Simulation summary

When cubic Cs2NaFeF6 (space group Fm-3m, cubic) is calculated with r2SCAN+U, the calculated density is 4.59 g cm⁻³ and the energy relative to competing phases is -36 meV per atom.

We ran DFT (r2SCAN) on chabazite-type aluminium orthophosphate and found that its high-frequency dielectric constant ε∞ is 1.69. As measured, AlPO4 (P3221) has an electronic permittivity of 2.32 (in the basal plane, optical value quoted from Weber's handbook).

We ran r2SCAN+U on BaCo3Al2O7 (space group Cm) and found that its magnetic moment is 0.23 μ_B/atom.

When tetragonal Ba2Eu2Sb2O (space group I4/mmm, tetragonal) is calculated with DFT (PBE), the max. atomic moment is 6.60 Bohr magnetons, the net magnetization is 0.72 T, the Fermi-level spin polarization magnitude is 76 % and the energetic preference for ferromagnetism over the lowest-lying alternative ordering is 0.0 meV per magnetic atom.

We ran DFT (r2SCAN) on cubic Y3InB (1 1 0) (space group Pm-3m, cubic) and found that its surface energy per unit area is 1.17 J m-2.

We ran DFT (PBE) on hexagonal EuMg2 (space group P6_3/mmc, hexagonal) and found that its calculated density is 3.82 g cm⁻³, its energy relative to competing phases is -28 meV per atom, its atomisation energy per atom is 1.77 eV/atom and its DOS(EF) is 0.86 per eV per atom.

We ran r2SCAN+U on UB2O6 (space group C2/c) and found that its volume per atom is 13.1 Å³/atom. Experiment gives it a volume of 12.85 Å³/atom (diffraction).

We ran DFT (r2SCAN) on Sr2Mn3PN3 (space group Imm2) and found that its volume per atom is 16.4 Å³/atom.

When LaRu2Ge2 (space group I4/mmm) is calculated with DFT (r2SCAN), the calculated density is 8.54 g cm⁻³, the energy relative to competing phases is -133 meV per atom and the DOS(EF) is 0.38 per eV per atom.

When ilmenite-type sodium metaniobate (space group R-3, rhombohedral) is calculated with r2SCANh, the formation enthalpy is -2.75 eV/atom. As measured, NaNbO3 (orthorhombic perovskite, Pbcm) has a formation enthalpy of -1299 kJ/mol (powder, 298 K, oxide melt solution calorimetry with thermochemical cycle).

We ran DFT (r2SCAN) on trigonal Th2N2Te (space group P-3m1, trigonal) and found that its formation enthalpy is -2.00 eV/atom.

We ran DFT (r2SCAN) on cubic calcium copper ruthenate (CaCu3Ru4O12) (space group Im-3, cubic) and found that its max. atomic moment is 0.94 Bohr magnetons, its net magnetization is 0.29 T and its Fermi-level spin polarization magnitude is 100 %.

When tetragonal FeRuO4 (space group I4_1md, tetragonal) is calculated with DFT (r2SCAN), the maximal altermagnetic spin-splitting energy is 0.67 eV, the average AM spin splitting is 0.124 eV and the energy gain of the most stable altermagnetic configuration over the lowest non-altermagnetic one is 46.8 meV per magnetic atom.

We ran DFT (r2SCAN) on monoclinic Na3BaIO6 (space group C2, monoclinic) and found that its volume per atom is 16.5 Å³/atom.

When orthorhombic barium thorium oxide (BaThO3) (space group Cmcm, orthorhombic) is calculated with DFT (r2SCAN), the calculated density is 7.61 g cm⁻³, the energy relative to competing phases is 94 meV per atom and the atomisation energy per atom is 6.84 eV/atom. In experiments on BaThO3 (phase not stated), the density is 7.66 g/cm³ (given as specific gravity).

When trigonal BaNi3O6 (space group P-31m, trigonal) is calculated with r2SCAN+rVV10, the magnetic moment is 0.00 μ_B/atom.

We ran hybrid DFT (HSE06) on orthorhombic Fe2OsAs6 (space group Pnnm, orthorhombic) and found that its calculated energy band gap is 1.27 eV.

When tetragonal Tm2Pt2Sn (space group P4/mbm, tetragonal) is calculated with DFT (PBE), the volume per atom is 21.5 Å³/atom.

We ran DFT (r2SCAN) on hexagonal PaRh2Ga (space group P6_3/mmc, hexagonal) and found that its volume per atom is 17.8 Å³/atom.

We ran DFT (r2SCAN) on BaTe2O7 (space group C2/c) and found that its calculated density is 6.30 g cm⁻³, its energy relative to competing phases is -8 meV per atom and its atomisation energy per atom is 4.20 eV/atom.

We ran r2SCAN+rVV10 on cubic CsGeCl3 (space group Pm-3m) and found that its calculated density is 3.61 g cm⁻³, its energy relative to competing phases is 20 meV per atom and its atomisation energy per atom is 3.33 eV/atom. Experimentally, CsGeCl3 (hexagonal) has a density of 3.15 g/cm³ (298 K).

When orthorhombic Rb9V2P4F5 (space group Cmme, orthorhombic) is calculated with DFT (r2SCAN) (remark: the magnetic order is undecided), the max. atomic moment is 1.11 Bohr magnetons, the net magnetization is 0.04 T, the Fermi-level spin polarization magnitude is 100 % and the energetic preference for ferromagnetism over the lowest-lying alternative ordering is 0.0 meV per magnetic atom.

We ran r2SCAN+U on triclinic Na5Fe3O8 (space group P1, triclinic) and found that its calculated density is 3.41 g cm⁻³.

When tetragonal Cs6V2Cl7F5 (space group P4/mmm, tetragonal) is calculated with r2SCAN+U (remark: the magnetic order is undecided), the magnetic moment is 0.00 μ_B/atom.

We ran DFT (PBE) on cubic K3NbO4 (space group I-43m, cubic) and found that its magnetic moment is 0.00 μ_B/atom.

We ran DFT (r2SCAN) on orthorhombic Sr2Rh5B4 (space group Fmmm, orthorhombic) and found that its formation enthalpy is -0.64 eV/atom.

We ran DFT (r2SCAN) on Hf5Sn2Sb2 (space group Cmcm) and found that its formation enthalpy is -0.49 eV/atom.

When monoclinic AsHBr2 (space group P2_1, monoclinic) is calculated with r2SCAN+D4, the magnetic moment is 0.00 μ_B/atom.

We ran r2SCAN+rVV10 on cubic thallium bismuth diselenide (TlBiSe2) (space group Fd-3m, cubic) and found that its volume per atom is 29.2 Å³/atom.

When monoclinic CoTi2Se4 (space group C2/m, monoclinic) is calculated with DFT (r2SCAN), the magnetic moment is 0.00 μ_B/atom.

When hexagonal LiLuPb (space group P6_3/mmc, hexagonal) is calculated with DFT (r2SCAN), the magnetic moment is 0.00 μ_B/atom.

We ran r2SCAN+rVV10 on monoclinic Sc3CNF2 (space group P2_1/m, monoclinic) and found that its K0 is 98 GPa.